Computed values

| Formula | Space group | Case | Theory | Result | experimental value |
|---|---|---|---|---|---|
| B1 AgBr | - | -0.5% biaxial strain in the (111) plane | PW91 | average volume per atom 24.7 Å³ per atom | unstrained AgBr (Fm-3m): volume 24.07 Å³/atom (diffraction) |
| fluorite-type PtGa2 | Fm-3m | - | GGA-PBE | elastic stiffness constant C44 23.45 GPa | - |